First-principles data

Compound  Symmetry  Case  Functional  Remark  Result  observed
Ni7Li5O12  P1  -  r²SCAN  -  volume 8 Å³/atom  -
Sr5O4  I4/m  -  r²SCAN  -  volume 20 Å³/atom  -
Ni4GeSi3  P21/m  -  revTPSS  -  net moment 0.0 μB/atom  -
HoP  Fm-3m  (100) face  r²SCAN  on (100), N next to Ho, H to Ho and P  energy of NH3's fragments side by side in r2SCAN 0.48 eV  -
SrGd2O4  Pnma  -  r2SCAN+rVV10  -  shear modulus 61 GPa; Young's modulus 153 GPa  -
V2ZnO6  C2/c  -  r2SCAN+U  -  bulk modulus 65 GPa  V2ZnO6 (monoclinic ambient phase, C2/m): bulk modulus 129 GPa (300 K, high-pressure synchrotron powder XRD)
c-BN  -  -  G₀W₀@r2SCAN  -  calculated excess of the least direct gap over the band gap by G0W0, before the exciton 5.02 eV  -
Co2SrGe2  I4/mmm  -  r²SCAN  -  elongation of the equilibrium shape 1; flatness of the equilibrium shape 1.45; mean surface energy of the equilibrium shape 1.103 J/m²; formation energy of a 5 nm particle -0.199 eV per atom; sphericity of the equilibrium shape 0.91  -